Computed values

## GeS, P(S) in a sheet, 1/16 substitution
DFT-PBEsol results
lattice constant a: 3.719 Å
lattice constant b: 3.960 Å
height between the outermost atoms: 2.620 Å
mean distance from the doped site to its 3 nearest neighbours: 2.500 Å
change in area per atom: -1.442 %

## tetragonal Fe₂As (iron arsenide) (P4/nmm), Mn(Fe) (12-fold site), 1/16 substitution
DFT-PBEsol results
lattice constant a: 3.564 Å
lattice constant c: 5.813 Å
mean distance from the doped site to its 12 nearest neighbours: 2.499 Å
change in volume per atom: 0.160 %

## rhombohedral HgInAlO₄ (mercury indium aluminum oxide) (R3m), (112̄0) surface plane, 6.7 Å thick
PBEsol+D3(BJ) results
remark: doubtful: it includes the strain energy of another functional's geometry
surface energy: 1.36 J/m²

## trigonal W₄SSe₇ (P3m1), vanadium replacing W (site 1 of 4), 1/12 substitution
MACE-MPA-0+D3(BJ) (machine-learned potential) results
substitution energy: -0.27 eV

## tetragonal Rb₄SeS (P4/mmm)
optB88-vdW results
mean electron mass: 0.31 electron masses

## tetragonal VNbC₂ (vanadium niobium carbide) (P4/mmm), (110) surface plane, 8.7 Å thick
DFT-PBEsol results
remark: doubtful: it includes the strain energy of another functional's geometry
surface energy: 1.53 J/m²

## Ta2NbC3 (P-62m), (10-11) surface, 7.5 Å film
DFT (r2SCAN) results
remark: doubtful: it includes the strain energy of another functional's geometry
surface energy: 2.19 J/m²

## monoclinic MgZn₃O₄ (magnesium zinc oxide) (Pm), Zn(Mg)[0], supercell of 32 atoms
HSE06@PBE results
calculated widest gap near the Fermi level: 3.001 eV
calculated gap between filled and empty levels: 3.001 eV
experiment: Mg0.25Zn0.75O (alloy, wurtzite, P63mc): band gap 3.8 eV (film, 300 K, optical absorption)